Calculated properties

## MoPt2-type VNi2, (001) face, 15.0 Å film
PBEsol results
density of states within about 0.2 eV of the Fermi energy: 1.086 states/eV per atom

## Pb3Si5 [R3m], (11-20) face, 10.7 Å film
r²SCAN+rVV10 results
density of states within about 0.2 eV of the Fermi energy: 0.275 states/eV per atom

## Ni3Fe [I4/mmm]
PBEsol results
density of states within about 0.2 eV of the Fermi energy: 0.985 states/eV per atom
Fermi-surface average of v_F: 2.447 10⁵ m/s
spin polarisation near the Fermi level: -67.33 %
largest local spin magnetic moment μ_spin: 2.747 μ_B
experimental value: Ni3Fe (Pm-3m): ordered moment 2.97 μB (for Fe, neutron diffraction)

## CaAg [Cmcm], (001) face, 9.1 Å film
LDA results
density of states within about 0.2 eV of the Fermi energy: 0.571 states/eV per atom

## Sn [Imma], (100) face, 14.4 Å film
PBEsol results
remark: doubtful: the k-mesh, or the interpolation on it, may be too coarse
density of states within about 0.2 eV of the Fermi energy: 0.628 states/eV per atom

## MnZn [Pm-3m], (110) face, 8.3 Å film
LDA results
density of states within about 0.2 eV of the Fermi energy: 1.009 states/eV per atom
spin polarisation near the Fermi level: -60.06 %
largest local spin magnetic moment μ_spin: 3.087 μ_B

## FeCoNi [Imm2], (010) face, 8.8 Å film
r2SCAN results
density of states within about 0.2 eV of the Fermi energy: 0.897 states/eV per atom
spin polarisation near the Fermi level: -70.07 %
largest local spin magnetic moment μ_spin: 3.071 μ_B

## monoclinic CoSb2 [P2_1/c], (001) face, 8.6 Å film
PBEsol results
density of states within about 0.2 eV of the Fermi energy: 0.587 states/eV per atom

## AgP2VSe6 [C2]
PBE+D3(BJ) results
density of states within about 0.2 eV of the Fermi energy: 0.474 states/eV per atom
spin polarisation near the Fermi level: 99.81 %
largest local spin magnetic moment μ_spin: 1.902 μ_B

## 2H-LaBr2, nanosheet, 2 layers
PBE+D3(BJ) results
density of states within about 0.2 eV of the Fermi energy: 1.472 states/eV per atom

## ScNbC2 [R-3m]
PBEsol results
density of states within about 0.2 eV of the Fermi energy: 0.161 states/eV per atom
Fermi-surface average of v_F: 5.363 10⁵ m/s

## fcc Au, (111) face, 14.2 Å film
PBE results
density of states within about 0.2 eV of the Fermi energy: 0.292 states/eV per atom

## rhombohedral Bi, (0001) face, 11.6 Å film
PBEsol+SOC results
remark: doubtful
density of states within about 0.2 eV of the Fermi energy: 0.195 states/eV per atom

## YbTe, thin film exposing the (001) face, about 12 Å thick, with Zn for the outermost Yb
PBEsol results
remark: doubtful
density of states within about 0.2 eV of the Fermi energy: 4.727 states/eV per atom

## VNiSi [F-43m], (110) face, 5.8 Å film
PBE results
remark: doubtful
density of states within about 0.2 eV of the Fermi energy: 0.579 states/eV per atom
spin polarisation near the Fermi level: -3.78 %

## ScSb, thin film exposing the (001) face, about 12 Å thick, with Lu for the outermost Sc
PBEsol results
density of states within about 0.2 eV of the Fermi energy: 0.183 states/eV per atom

## HfTaNbC3 [P3m1], (11-20) face, 9.5 Å film
PBEsol results
density of states within about 0.2 eV of the Fermi energy: 0.344 states/eV per atom

## MoC [F-43m], (110) face, 8.2 Å film
PBEsol results
density of states within about 0.2 eV of the Fermi energy: 0.614 states/eV per atom

## ThCr2Si2-type BaRu2As2 [I4/mmm], (101) surface, 11.9 Å film
PBEsol results
density of states within about 0.2 eV of the Fermi energy: 0.666 states/eV per atom

## 1T-CrTe2 [P-3m1], nanosheet, 4 layers
LDA results
density of states within about 0.2 eV of the Fermi energy: 0.587 states/eV per atom
spin polarisation near the Fermi level: 56.36 %
largest local spin magnetic moment μ_spin: 2.476 μ_B

## α-Fe2O3
PBEsol results
density of states within about 0.2 eV of the Fermi energy: 0.791 states/eV per atom
spin polarisation near the Fermi level: -98.29 %
largest local spin magnetic moment μ_spin: 0.864 μ_B
experimental value: ordered moment 5 μB (α, corundum, for Fe)

## hcp Cd
PBEsol results
remark: doubtful
density of states within about 0.2 eV of the Fermi energy: 0.213 states/eV per atom

## CoAl6, thin film exposing the (100) face, about 9 Å thick ({310} on the underlying cubic axes), with Fe for the outermost Al
PBE results
remark: doubtful
density of states within about 0.2 eV of the Fermi energy: 0.591 states/eV per atom
spin polarisation near the Fermi level: -0.80 %

## YGaPb [P-62m], (10-10) face, 6.6 Å film
PBEsol results
remark: doubtful
density of states within about 0.2 eV of the Fermi energy: 0.622 states/eV per atom

## CsK [P4/mmm], (110) face, 12.2 Å film
MS2 results
remark: doubtful
density of states within about 0.2 eV of the Fermi energy: 0.919 states/eV per atom

## Nb4CrN5 [I4/mmm], (001) face, 11.0 Å film
vdW-DF-cx results
remark: not the ground state
density of states within about 0.2 eV of the Fermi energy: 0.490 states/eV per atom
spin polarisation near the Fermi level: 22.89 %
largest local spin magnetic moment μ_spin: 2.613 μ_B

## Pb2CGe [R3m], (11-20) surface, 6.2 Å film
PBE results
remark: doubtful: the cells may differ in a second way, such as a distortion that only some of them made, so their differences needn't come from the stated change
density of states within about 0.2 eV of the Fermi energy: 0.381 states/eV per atom

## L21 NbRu2Al
vdW-DF-cx results
density of states within about 0.2 eV of the Fermi energy: 0.084 states/eV per atom

## Ta2NbC3 [Immm], (010) face, 6.7 Å film
LDA results
remark: doubtful
density of states within about 0.2 eV of the Fermi energy: 0.376 states/eV per atom

## HfTe2 [P-3m1], sheet, 4 layers
LDA+SOC results
density of states within about 0.2 eV of the Fermi energy: 0.322 states/eV per atom

## NbCd3 [Pm-3m], (111) face, 7.3 Å film
r2SCAN results
density of states within about 0.2 eV of the Fermi energy: 1.179 states/eV per atom

## SnCuO2 [P4mm], sheet, 2 layers
PBE+D3(BJ) results
remark: doubtful
density of states within about 0.2 eV of the Fermi energy: 0.310 states/eV per atom